{"formula": "hexagonal Mn2Sb", "sg": "P-62m, hexagonal", "experiment": "Mn2Sb (Cu2Sb (C38) type, P4/nmm): saturation moment per atom 0.624 μB (extrapolated to 0 K, magnetization)", "xc": "optB86b-vdW", "magnetic moment [μB/atom]": 1.78}
{"formula": "VPtSe4", "sg": "P-3m1", "xc": "LDA", "magnetic moment [μB/atom]": 0.20}
{"formula": "B8 FeO", "sg": "P63/mmc", "xc": "HSE06", "magnetic moment [μB/atom]": 0.00}
{"formula": "rhombohedral CoLiCs2F6", "sg": "R-3m, rhombohedral", "case": "-1% biaxial strain in the (0001) plane", "xc": "HSE06", "magnetic moment [μB/atom]": 0.40}
{"formula": "L12 PdFe3", "sg": "Pm-3m, cubic", "xc": "r2SCAN", "magnetic moment [μB/atom]": 2.30}
{"formula": "hexagonal MnBaS3", "sg": "P6_3/mmc, hexagonal", "xc": "r2SCAN", "magnetic moment [μB/atom]": 0.60}
{"formula": "NaCrO2", "sg": "C2/m", "case": "+1.12% shear strain between [010] and [001]", "xc": "PBE", "magnetic moment [μB/atom]": 0.00}
{"formula": "hexagonal VMoSe4", "sg": "P-6m2, hexagonal", "xc": "r2SCAN", "magnetic moment [μB/atom]": 0.16}
{"formula": "α-MnS", "sg": "Fm-3m", "case": "+2.4% biaxial strain in the (001) plane, other dimensions held", "xc": "PBE", "remark": "not the ground state", "magnetic moment [μB/atom]": 2.33}
{"formula": "tetragonal MoVN2", "sg": "P4/mmm, tetragonal", "case": "on the lattice of TiMoN2", "xc": "LDA", "magnetic moment [μB/atom]": 0.00}
{"formula": "GaFeO3", "sg": "Pm-3m", "experiment": "GaFeO3 (orthorhombic Pc2_1n, Pna21): saturation moment per atom 0.09 μB (ceramic, 5 K, vibrating sample magnetometry)", "xc": "PBE+U", "magnetic moment [μB/atom]": 0.78}
{"formula": "rhombohedral CrAgO2", "sg": "R-3m, rhombohedral", "case": "on the lattice of NaCrO2", "xc": "PBE", "magnetic moment [μB/atom]": 0.75}
{"formula": "monoclinic Cr3S4", "xc": "LAK", "remark": "not the ground state", "magnetic moment [μB/atom]": 1.43}
{"formula": "orthorhombic CoAsP", "sg": "Pbca, orthorhombic", "xc": "PBE", "magnetic moment [μB/atom]": 0.00}
{"formula": "tetragonal Fe2As", "sg": "P4/nmm, tetragonal", "case": "spins ferromagnetic", "xc": "SCAN", "magnetic moment [μB/atom]": 1.61}
{"formula": "cubic NiCoRu2", "sg": "Fm-3m, cubic", "case": "at 6 GPa", "xc": "PBEsol", "magnetic moment [μB/atom]": 0.46}
{"formula": "cubic GdB6", "sg": "Pm-3m, cubic", "xc": "PBE", "magnetic moment [μB/atom]": 1.01}
{"formula": "orthorhombic Co3MgO4", "sg": "Amm2, orthorhombic", "xc": "r2SCAN", "remark": "not the ground state", "magnetic moment [μB/atom]": 1.12}
{"formula": "orthorhombic V2MoNbO8", "sg": "Pmmm, orthorhombic", "case": "+1.6% biaxial strain in the (001) plane", "xc": "PBEsol", "magnetic moment [μB/atom]": 0.33}
{"formula": "tetragonal RuTaBa2O6", "sg": "P4/mmm, tetragonal", "xc": "r2SCAN", "magnetic moment [μB/atom]": 0.11}
{"formula": "hexagonal VMg14Na", "sg": "P-6m2, hexagonal", "xc": "LDA (VWN)", "magnetic moment [μB/atom]": 0.19}
{"formula": "orthorhombic VTi2MoO8", "sg": "Cmm2, orthorhombic", "xc": "revPBE", "magnetic moment [μB/atom]": 0.25}
{"formula": "cubic Zn6Eu12Ge", "sg": "Im-3, cubic", "xc": "PBE+U", "magnetic moment [μB/atom]": 4.78}
{"formula": "tetragonal FeMnCa2Si2", "sg": "P-4m2, tetragonal", "case": "+6.75% shear strain between [001] and [100]", "xc": "PBEsol", "magnetic moment [μB/atom]": 0.51}
{"formula": "orthorhombic PtFeMn", "sg": "Fmm2, orthorhombic", "xc": "RPBE", "magnetic moment [μB/atom]": 0.00}
{"formula": "orthorhombic V2S3Te", "sg": "Imm2, orthorhombic", "xc": "r²SCAN+rVV10", "magnetic moment [μB/atom]": 0.33}
{"formula": "tetragonal Co3Fe", "sg": "P4/mmm, tetragonal", "case": "+2% biaxial strain in the (100) plane", "xc": "r2SCAN", "magnetic moment [μB/atom]": 2.08}
{"formula": "rhombohedral V3TiO6", "sg": "R3, rhombohedral", "xc": "r2SCAN", "magnetic moment [μB/atom]": 0.15}
{"formula": "monoclinic Ga3GdO6", "sg": "C2/m, monoclinic", "xc": "HSEsol", "magnetic moment [μB/atom]": 0.70}
{"formula": "Mn3Co3Sn2", "sg": "P-4m2", "case": "-2.4% biaxial strain in the (001) plane, other dimensions held", "xc": "PBE", "magnetic moment [μB/atom]": 1.47}
{"formula": "Co3Pd", "sg": "P-6m2", "xc": "RPBE", "magnetic moment [μB/atom]": 1.39}
{"formula": "cubic GaCoCr2", "sg": "Fm-3m, cubic", "case": "at 6 GPa", "xc": "PBE", "magnetic moment [μB/atom]": 1.45}